First-principles data

rock salt AgBr, at a pressure of 4 GPa; GFN1-xTB (tight binding); atomic volume 23.6 A^3/atom; vs experiment: AgBr (Fm-3m) at ambient pressure: volume = 24.07 Å³/atom (diffraction)
GaB5N5P (P3m1); PBE+D3(BJ); atomic volume 9.3 A^3/atom
K2NbBiO6 (Fm-3m); GGA-PBEsol; atomic volume 13.6 A^3/atom
Ir2NiPd3Si3 (Pm); r2SCAN meta-GGA; atomic volume 13.6 A^3/atom
Ga10MoNb (R-3); SevenNet-0 (machine-learned potential); atomic volume 16.5 A^3/atom
Fe2MnPd4Pt5 (Pmm2); GGA-PBEsol; atomic volume 14.2 A^3/atom
Cu2F5Li (Cmcm), -1.2% [001] uniaxial strain; GGA-PBEsol; atomic volume 11.9 A^3/atom
ordered W0.75Mo0.25O3 (Pmm2); GGA-PBEsol; atomic volume 13.9 A^3/atom